At the DFT (LDA) level, KVN$_2$ (Fd-3m, no. 227) shows a lowest ω$_{opt}$(Γ) (< 0 if imaginary) of -185.0 cm⁻¹. At the AM05 level, galena (PbS) (Fm-3m) (+0.5% biaxial strain in the (110) plane) shows an average volume per atom of 26.6 Å3/atom. When unstrained PbS (Fm-3m) is measured, the volume is 25.91 Å³/atom (150 K, diffraction). At the PBE0-1/3 level, MgCd$_2$HgS$_4$ (I-42m, no. 121) shows a theoretical smallest valence-to-conduction band gap at the same k-point of 3.395 eV and a median optical transition energy E$_{med}$ of 8.234 eV. According to PET-MAD-S 1.6 (machine-learned potential), Na2PtF6 (P-3m1) has a lowest ω$_{opt}$(Γ) (< 0 if imaginary) of -109.8 cm⁻¹.